Computed values

Within HSE06@PBE, the (010) surface of α-PbF2 (Pnma) (3.9 Å film) is found to have a VBM depth below vacuum of 7.87 eV. A (100) slab of Ga₂S₂Te (I4₁md) (film 10.8 angstroms in thickness) was studied in PET-MAD-S 1.6 (machine-learned potential) (remark: doubtful: the cell's symmetry or starting geometry may have kept it from a lower structure), where its E_surf equals 0.82 J/m². Within optB88-vdW, the (110) surface of bcc Fe (Im-3m) (4.0 Å film) is found to have a mean density of states in a window of roughly ±0.2 eV centred on EF of 1.181 states/eV per atom, a near-EF spin polarization of -56.86 % and a largest local magnetic moment (spin contribution) of 2.644 μB. Within PBE0@PBE, a sheet of Pd3P2S8 (P-3m1) (2 layers) is found to have a calculated band-gap energy of 3.57 eV. When Pd3P2S8 (P-3m1) is measured, the optical gap is 2.57 eV (nanostructure, 2 layers, UV-Vis absorption onset). Within LDA, a neutral Si vacancy (site 4 of 5) in W4GeSi7 (Amm2) (24-atom cell) is found to have a mean density of states in a window of roughly ±0.4 eV centred on EF of 0.344 states/eV per atom. C₄Hf₂NbTa (P4/mmm) was studied in GGA-PBE, where its lattice parameter a equals 3.228 Å, its unit-cell parameter c equals 9.108 Å, its ρ_calc equals 11.88 g/cc, its mean NN distance equals 2.262 Å and its shortest interatomic distance equals 2.250 Å. Within rev-vdW-DF2, a sheet of MoPI (P63mc) (1 layer) is found to have an energy of cleavage of 0.93 J/m². A (100) slab of Z phase (CrNNb) (film 6.0 angstroms in thickness) was studied in GGA-PBEsol, where its WF equals 3.97 eV. Within r²SCAN+D3(BJ)-ATM, 3R-tungsten(IV) sulfide (R3m) is found to have an average volume per atom of 18.2 Å3/atom. In the lab, it shows a volume of 17.74 Å³/atom (diffraction). C₂Ge₂Si₃Sn (Pmm2) (+3% biaxial strain in the (001) plane, indexed on the ordered cell) was studied in optB88-vdW, where its mean density of states in a window of roughly ±0.4 eV centred on EF equals 0.235 states/eV per atom. Within GGA-PBEsol, a (001) slab of Bi₂Ni (C2/m) (film 5.5 angstroms in thickness) (remark: doubtful: it includes the strain energy of another functional's geometry) is found to have an E_surf of 0.38 J/m². A thin film exposing the (110) face of FePt (approximately 8 Å thick, with Ru on the outermost Fe sites) was studied in LDA, where its net magnetic moment μ equals 0.74 Bohr magnetons per atom. Ni2GeSi (Pmc21) was studied in LDA, where its mean density of states in a window of roughly ±0.2 eV centred on EF equals 0.269 states/eV per atom. Within EAM (force field), a (010) slab of CoFeNi (Imm2) (film 5.3 angstroms in thickness) is found to have an E_surf of 1.84 J/m². Within GGA-PBE, a (11-20) slab of AgAl (P-6m2) (film 10.2 angstroms in thickness) is found to have a WF of 4.03 eV. Within r²SCAN, a neutral Ge vacancy defect (next to 1 S and 5 Te) in ordered GeS₀.₂₅Te₀.₇₅ (Pm) (32 atoms per supercell) is found to have a mean outward displacement of first-shell atoms from the defect site of 0.023 Å and a largest displacement of a host atom of 0.269 Å. Within HSE06@PBE, a (11-20) slab of wurtzite Si₀.₅Ge₀.₅ (P6₃mc) (H-capped slab of thickness 7.9 Å) is found to have an EA of 2.78 eV. A neutral Cu-on-Te antisite in CuBiOTe (P4/nmm) (32-atom cell, from the pure elements) was studied in GGA-PBE (remark: doubtful: it includes the strain energy of another functional's geometry), where its defect formation energy equals 1.84 eV. Within MACE-MPA-0+D3(BJ) (machine-learned potential), a neutral H interstitial defect in CaS (calcium monosulfide) (I4/mmm) (Ca-rich chemical potentials, 32 atoms per supercell, biaxial ε∥ = -1.5% in (001)) is found to have a defect formation energy of 1.41 eV. Within PBE+D3(BJ), a free-standing 2D crystal of AuSScSe (P3m1) (1L) (remark: doubtful) is found to have a VBM depth below vacuum of 5.04 eV. Within HSE06@PBE, SrGeMoO6 (P312) is found to have a calculated band-gap energy of 3.67 eV. Al₄As₃Ga₂I₃ (Cm) was studied in r²SCAN+rVV10 (remark: doubtful: it includes the strain energy of another functional's geometry), where its formation energy from the elements equals -0.27 eV/atom. A free-standing 2D crystal of HfSSe (P3m1) (1L) was studied in PBE0@PBE, where its calculated Eg (direct) equals 3.283 eV. Within GGA-PBE, MoSn3S8 (R-3m) is found to have a lattice parameter a of 7.501 Å and a unit-cell parameter c of 17.76 Å. Within GGA-PBEsol, ferroelectric LiNbO3 (R3c) is found to have a direction-averaged hole mass mh (harmonic mean) of 1.874 m₀. A (010) slab of α-divanadium pentoxide (film 17.3 angstroms in thickness) was studied in LDA, where its EA equals 6.01 eV. Measurements on V2O5 (Pmmn) find an electron affinity of 6.46 eV. Within optB88-vdW, a (001) slab of PdSi (palladium monosilicide) (P2₁3) (film 9.8 angstroms in thickness) (remark: doubtful: it includes the strain energy of another functional's geometry) is found to have an E_surf of 0.76 J/m². Within LDA, a (11-20) slab of AsBiGa₂ (R3m) (film 6.3 angstroms in thickness) is found to have a mean NN distance of 2.502 Å, a film thickness t from the outermost nuclear positions of 4.974 Å and a shortest interatomic distance of 2.416 Å. A Hf atom occupying a Zr lattice site in Nb₂Zr (Fd-3m) (25% Hf substitution) was studied in GGA-PBEsol, where its mean density of states in a window of roughly ±0.4 eV centred on EF equals 1.549 states/eV per atom. Within GGA-PBEsol, a (001) slab of PtSn₄ (Ccce) (film 6.4 angstroms in thickness) is found to have a mean NN distance of 2.638 Å, a film thickness t from the outermost nuclear positions of 4.949 Å and a shortest interatomic distance of 2.623 Å. Within LDA, a (010) slab of CdMnTe₃Zn (Imm2) (film 8.8 angstroms in thickness) is found to have a VBM depth below vacuum of 4.93 eV. Within PET-OMAD-S (machine-learned potential), the (010) surface of CoNiGe2 (Pmc21) (5.9 Å film) is found to have an E_surf of 2.11 J/m².